DFT results

Calculations on a nanosheet of orthorhombic TiTe5 (space group Cmcm, no. 63) (2-layer) with HSE06+D3(BJ) yield an electronic density of states near the Fermi level (within about 0.2 eV) of 0.075 states/eV per atom.

With optB86b-vdW, we obtain for Cd substituting for Al (site 2 of 2) in Ga2Al3N5 (space group Imm2) (1 in 15) (remark: doubtful: it includes the strain energy of another functional's geometry) an energy of substitution of 6.0 eV.

With PBEsol, we obtain for V_Ni^0 (next to 1 Co, 7 Cu and 4 Ni) in monoclinic CoNi2Cu5 (space group Pm, no. 6) (periodic cell with 32 atoms) an electronic density of states near the Fermi level (within about 0.4 eV) of 0.807 states/eV per atom, a spin polarization near the Fermi level of -46.40 %, a total spin magnetic moment of the cell of 8.954 μB and a highest spin magnetic moment among all atomic sites of 1.679 μB.

Calculations on IrO2 (space group P42/mnm) with LDA yield an electronic density of states near the Fermi level (within about 0.4 eV) of 0.480 states/eV per atom.

With r²SCAN+rVV10, we obtain for Fe substituting for Co (site 4 of 5) in Co5Pt7 (space group Cm) (1 in 15) an electronic density of states near the Fermi level (within about 0.4 eV) of 0.803 states/eV per atom, a spin polarization near the Fermi level of -45.53 %, a total spin magnetic moment of the cell of 38.49 μB and a highest spin magnetic moment among all atomic sites of 3.270 μB.

Calculations on V_Nb^0 (site 5 of 5) in monoclinic HfNb11 (space group C2/m, no. 12) (36-atom simulation cell, Nb-rich chemical potentials) with PBEsol yield an energy of formation of 2.8 eV.

Calculations on triclinic Pd2BiO4 (space group P-1, no. 2) with LDA yield an electronic density of states near the Fermi level (within about 0.4 eV) of 0.234 states/eV per atom.

With r2SCAN, we obtain for Ca2BiAsO6 (space group Cmc21) an average volume per atom of 15 Å^3/atom. Measurements on it find a volume of 14.75 Å³/atom (diffraction).

With MACE-MPA-0 (machine-learned potential), we obtain for CoAgAl (space group I4mm) (remark: without LO-TO splitting) a highest phonon wavenumber at q = 0 (without LO–TO splitting) of 269 cm-1.

Calculations on orthorhombic Sr2Au3AgAl4 (space group C222, no. 21) with r2SCAN yield an a-axis length of 6.305 angstrom, a unit-cell parameter b of 6.311 angstrom and a lattice constant c of 10.71 angstrom.

Calculations on Zn_Ta in α-ditantalum carbide (space group P-3m1, no. 164) (substituted fraction x = 1/18) with r2SCAN yield an a-axis length of 3.107 angstrom, a lattice constant c of 4.938 angstrom, a mean distance between the dopant and its 3 nearest neighbours of 2.401 angstrom and a lattice volume change on a per-atom basis of -0.292 %.

With r2SCAN, we obtain for Hf_V in monoclinic ZrVO4F (space group C2/m, no. 12) (substituted fraction x = 1/4) a total spin magnetic moment of the cell of 1 μB and a highest spin magnetic moment among all atomic sites of 0.404 μB.

With HSEsol, we obtain for tetragonal KLiZnTe2(100) surface (space group I-4m2, no. 119) (13.0 Å thick) an ionisation energy of 4.8 eV.

Calculations on a (0001)-oriented slab of elemental iron (ca. 8 Å thick, outermost iron exchanged for nickel) with PBEsol yield an electronic density of states near the Fermi level (within about 0.2 eV) of 0.933 states/eV per atom and a spin polarization near the Fermi level of -1.57 %.

With HSE06, we obtain for the (110) surface of WCo3Al2 (space group P4/mmm) (3.9 Å film) a theoretical band gap of 0.0 eV.

Calculations on Nb9Ni2Pt16 (space group C2/m) (middle pair) with PBEsol yield an electronic density of states near the Fermi level (within about 0.4 eV) of 0.580 states/eV per atom and a pair association energy (negative favors association) of -0.048 eV.